First-principles data

Task: estimate the PET-OMat-S (machine-learned potential) result for BiRuAl2O6 (No. 146).
Answer: G_VRH 74.11 GPa, Young's modulus E in the Hill approximation 193.1 GPa, elastic stiffness c11 305.9 GPa, elastic stiffness c12 140.8 GPa, elastic stiffness c13 91.04 GPa and elastic stiffness c33 236.8 GPa

In experiments on unstrained HfO2 (P21/c), the volume is 11.53 Å³/atom (diffraction).
Task: estimate the PW91 result for monoclinic HfO2 (No. 14) (biaxially strained by -1% in the (001) plane).
Answer: atomic volume 11.7 Å³/atom

Task: estimate the DFT (r2SCAN) result for EuPbS2 (No. 166) (biaxially strained by -3% in the (0001) plane).
Answer: magnetization M 1.75 Bohr magnetons per atom

Q: What does PBE0@PBE give for HfGeZr2S8 (No. 111)?
A: The theoretical band-gap energy is 2.51 eV.

Q: What does DFT-PBEsol give for Cd2PI (No. 160)?
A: The E_form is -0.27 eV per atom.

Q: What does DFT (LDA) give for Ti2NbN3 (No. 12)?
A: The lattice constant a is 15.57 Å, the b-axis lattice constant is 2.996 Å, the lattice constant c is 5.192 Å, the D_calc is 6.704 g cm⁻³, the nearest-neighbor distance averaged over all atoms is 2.096 Å and the β (conventional cell) is 109.4 deg.

When unstrained YNi (Pnma) is measured, the volume is 20.34 Å³/atom (diffraction).
Q: What does DFT-PBEsol give for FeB-type YNi (biaxially strained by +2.25% in the (100) plane)?
A: The atomic volume is 19.6 Å³/atom.

Task: estimate the DFT-PBEsol result for w-InN ((11-20)-plane biaxial strain: +1%, cell clamped out of plane).
Answer: E_strained − E_unstrained 2.664 meV/atom and mean in-plane normal stress in the tension-positive convention 2.929 GPa

Task: estimate the revPBE result for LaYTi2Se6 (No. 225).
Answer: atomic volume 25.3 Å³/atom

Task: estimate the HSE06@PBE result for a freestanding sheet of SnS2.
Answer: theoretical band-gap energy 2.35 eV

Task: estimate the DFT-PBE result for HfZrGe2O8 (I-4) (+2% biaxial strain in the (001) plane).
Answer: theoretical Eg^dir 3.670 eV

Task: estimate the DFT-PBE result for ordered Hf0.25Zr0.75N (No. 123) (biaxially strained by +1.2% in the (001) plane).
Answer: electronic DOS g(EF) 0.322 states/eV per atom and mean in-plane normal stress in the tension-positive convention 6.361 GPa

Task: estimate the PET-OMat-S (machine-learned potential) result for TiWCo6 (P4/mmm) (remark: without LO-TO splitting).
Answer: maximum zone-center phonon frequency (no LO-TO splitting) 267 cm⁻¹

Task: estimate the rev-vdW-DF2 result for YZn2 (No. 227).
Answer: density of electronic states g(E) within roughly 0.2 eV on either side of the Fermi level 0.726 states/eV per atom

Q: What does DFT-PBE give for Pb5Zr3Ti2O15 (R3m) (+1.2% biaxial strain in the (0001) plane)?
A: The electron effective mass m* is 1.12 mₑ.

Experiment gives unstrained MgCl2 (R-3m) a band gap of 9.2 eV.
Task: estimate the HSE06@PBE result for alpha-MgCl2 (No. 166) (biaxially strained by -1.2% in the (0001) plane).
Answer: theoretical band-gap energy 7.14 eV

Task: estimate the PET-MAD-S 1.6 (machine-learned potential) result for a sheet of Al2BN3 (-2% biaxial strain in its plane).
Answer: E_strained − E_unstrained 25.65 meV/atom and average in-plane stress (tensile positive) -5.934 N/m

Task: estimate the DFT (LDA) result for a freestanding sheet of WSSe.
Answer: average in-plane Young's modulus of the sheet 131.7 N/m

Q: What does PET-OMAD-S (machine-learned potential) give for ordered In0.6Al0.4As0.8Sb0.2 (No. 8)?
A: The B0 is 55 GPa.

Task: estimate the PET-OMat-S (machine-learned potential) result for a freestanding sheet of GeBrI (in-plane εxx = εyy = +0.5%).
Answer: E_strained − E_unstrained 0.234 meV/atom and average in-plane stress (tensile positive) 0.145 N/m

Task: estimate the DFT-PBE result for ordered Sc0.5In0.5N (No. 166).
Answer: hole effective mass mh* harmonically averaged over directions 0.418 mₑ

Task: estimate the DFT-PBE result for Pb2HfTiO6 (P4/mmm) (remark: doubtful).
Answer: electron effective mass m* 0.76 mₑ

Q: What does TPSS give for BeSnCTe (No. 24) (under 3 GPa pressure) (remark: doubtful)?
A: The density of electronic states g(E) within roughly 0.2 eV on either side of the Fermi level is 0.141 states/eV per atom.

Task: estimate the PBE+D3 result for Cs4As3Cl3 (No. 8) (biaxially strained by +2% in the (001) plane).
Answer: atomic volume 45.1 Å³/atom

Q: What does PET-OMat-S+D3(BJ) (machine-learned potential) give for SnO (No. 31) (uniaxial strain ∥ [001]: -1%) (remark: without LO-TO splitting)?
A: The maximum zone-center phonon frequency (no LO-TO splitting) is 463 cm⁻¹.

When Mg0.5Zn0.5O (alloy) is measured, the band gap is 4.5 eV (film, metastable solid solution).
Task: estimate the optB88-vdW result for ordered Mg0.5Zn0.5O (No. 31) (uniaxial strain ∥ [001]: +1.5%).
Answer: theoretical band-gap energy 1.83 eV

Task: estimate the PET-OMAD-S (machine-learned potential) result for InLiO (No. 123) (biaxially strained by +1.5% in the (110) plane).
Answer: lowest zone-centre optic mode frequency (negative when imaginary) 137.5 cm⁻¹

Task: estimate the PET-OMat-S (machine-learned potential) result for TiSnS4 (No. 65).
Answer: atomic volume 21.9 Å³/atom

Q: What does PET-OMat-S (machine-learned potential) give for ZrIr4Ga (No. 216)?
A: The B0 is 220 GPa.

Task: estimate the DFT (LDA) result for LiPbAlBi2 (No. 47) (biaxially strained by +3.6% in the (001) plane).
Answer: lattice constant a 3.556 Å, b-axis lattice constant 4.843 Å, lattice constant c 8.957 Å, D_calc 7.096 g cm⁻³, nearest-neighbor distance averaged over all atoms 2.876 Å and shortest bond length from Pb to its first coordination sphere 3.004 Å

Task: estimate the DFT-PBEsol result for Rb2WCl3I3 (No. 160).
Answer: atomic volume 34.1 Å³/atom

Task: estimate the DFT-PBEsol result for TlInN2 (No. 156).
Answer: lowest zone-centre optic mode frequency (negative when imaginary) 42.78 cm⁻¹